Computed values

rVV10 gives Bi2Se2IBr in Pm, no. 6 (remark: without LO-TO splitting) a highest optical phonon frequency at Γ of 166 cm-1.
DD-RSH-CAM predicts that Zr3SeS5 in R3, no. 146 (-0.5% isotropic strain within the (0001) plane) has a theoretical energy band gap of 1.79 eV.
hybrid DFT (HSE06) predicts that RuLa2Ge in Amm2, no. 38 has an atomic volume of 25.4 A^3/atom.
hybrid DFT (HSE06) gives VAgZnO4 in I-4, no. 82 a theoretical energy band gap of 3.76 eV.
AM05 predicts that IrTi2 in I4/mcm, no. 140 has a lowest ω_opt(Γ) (< 0 if imaginary) of 68.47 cm-1.
r2SCAN+D3(BJ)-ATM predicts that CsRbAu2Te2Se4 in C2 has an electron band mass of 0.38 mₑ.
hybrid DFT (HSE06) predicts that SnNb8 in Fmmm, no. 69 has a theoretical energy band gap of 0.00 eV.
As measured, ZrN (Fm-3m) has a plasma energy of 7.66 eV (film, 295 K, Drude-Lorentz fit to published optical spectra) and a plasma energy of 8.07 eV (film, 295 K, Drude-Lorentz fit to published optical spectra). r2SCAN+D3(BJ) predicts that rock-salt ZrN in Fm-3m (+3% biaxial strain in the (111) plane) has a near-Fermi-level density of states (DOS, window half-width ≈ 0.2 eV) of 0.319 states/eV per atom, an average band velocity magnitude at EF of 10.24 10⁵ m/s, a polarization-averaged intraband plasma energy of 8.583 eV, a basal-plane Drude plasma energy ħω_p of 8.526 eV, an intraband plasma frequency ωp (E ∥ c) of 8.695 eV and a product of resistivity and electron mean free path, averaged over directions of 7.061 10⁻¹⁶ Ω m².
Stillinger-Weber (force field) predicts that Zn2CdSTe2 in I-4m2, no. 119 has a compression modulus of 63 GPa.
PET-OMat-S (machine-learned potential) gives ε-InNi in P6/mmm, no. 191 (remark: without LO-TO splitting) a highest optical phonon frequency at Γ of 233 cm-1.
Measurements on LaScO3 (Pnma) find a static permittivity of 30 (298 K). DFT (PBEsol) gives lanthanum scandate in P-6m2, no. 187 a static dielectric constant κ of 16.9.
In the lab, Mg2GeO4 (spinel, Fd-3m) shows an optical gap of 5.1 eV (film, spectroscopic ellipsometry). RS-DDH predicts that magnesium orthogermanate in I-42d, no. 122 has a theoretical energy band gap of 6.78 eV.
DFT (r2SCAN) gives GaAuYMg in F-43m, no. 216 (+1% strain applied along the [110] axis) a lowest ω_opt(Γ) (< 0 if imaginary) of 80.80 cm-1.
DFT (r2SCAN) predicts that Lu6SeS12 in R-3, no. 148 (remark: doubtful) has a near-Fermi-level density of states (DOS, window half-width ≈ 0.4 eV) of 0.123 states/eV per atom.
hybrid DFT (HSE06) predicts that KSrRhF6 in P312 (+1.5% biaxial strain in the (11-20) plane) has a theoretical Eg (direct) of 4.523 eV.
vdW-DF2 predicts that Pt3Pb in Pm-3m (on the lattice of Pt3Al) has a theoretical energy band gap of 0.00 eV.
DFT (PBEsol) predicts that CsKAg2O4 in C2 (remark: doubtful) has an electron band mass of 1.75 mₑ.
DFT (r2SCAN) gives barium manganate(V) in R-3m, no. 166 a maximum site-projected spin moment of 1.537 μB.
DFT (PBEsol) gives SrBiAsO6 in P312 (-2.4% biaxial strain in the (0001) plane) (remark: without LO-TO splitting) a highest optical phonon frequency at Γ of 654 cm-1.
B1WC predicts that WYN3 in Pm, no. 6 (+2.4% isotropic strain within the (001) plane) has a theoretical energy band gap of 2.15 eV.
DFT (r2SCAN) predicts that RuSi in P4/nmm (on the lattice of PtSi) has a near-Fermi-level density of states (DOS, window half-width ≈ 0.2 eV) of 0.674 states/eV per atom, an average band velocity magnitude at EF of 3.789 10⁵ m/s, a spin polarization ratio near the Fermi energy of 16.85 % and a maximum site-projected spin moment of 0.715 μB.
DFT (r2SCAN) gives Pb3SnSe2Te2 in Fmm2, no. 42 a ΔHf of -0.50 eV atom⁻¹.
PET-MAD-S 1.6 (machine-learned potential) predicts that SnInCu4 in F-43m, no. 216 has a GH of 30.20 GPa, a modulus of elasticity (Hill average) of 82.01 GPa, an elastic stiffness constant C11 of 120.0 GPa, an elastic stiffness constant C12 of 84.33 GPa, an elastic stiffness constant C44 of 42.96 GPa and a νH of 0.358.
DFT (r2SCAN) predicts that SrBaC2O6 in Pm, no. 6 (remark: doubtful) has a harmonic mean of the directional hole effective masses of 2.410 mₑ.
r2SCAN+SOC gives Al2RhV5 in P-4m2, no. 115 a near-Fermi-level density of states (DOS, window half-width ≈ 0.2 eV) of 0.629 states/eV per atom.
DFT (PBEsol) predicts that AlGaPd2Cd4 in P-6m2, no. 187 has a compression modulus of 104 GPa.
Experiment gives PbO (P4/nmm) a volume of 19.68 Å³/atom (77 K, diffraction). DFT (r2SCAN) gives PbO in P213 an atomic volume of 19.7 A^3/atom.
PET-OMAD-S (machine-learned potential) predicts that half-Heusler RuTaSb (+1.2% strain applied along the [001] axis) has an energy relative to the unstrained structure of 1.320 meV/atom and a uniaxial stress (tension positive) of 1.924 GPa.
MACE-MPA-0 (machine-learned potential) gives NiRuHfSc in F-43m, no. 216 a lowest ω_opt(Γ) (< 0 if imaginary) of 131.7 cm-1.
hybrid DFT (HSE06) predicts that AlAgIrNb in F-43m, no. 216 (remark: doubtful) has a theoretical energy band gap of 0.47 eV.
DFT (PBEsol) predicts that PdBaGe3 in I4mm, no. 107 (pressure: 2 GPa) has a lowest ω_opt(Γ) (< 0 if imaginary) of 100.9 cm-1.
DFT-LDA gives B2 InRh (-1.6% isotropic strain within the (110) plane) (remark: without LO-TO splitting) a highest optical phonon frequency at Γ of 210 cm-1.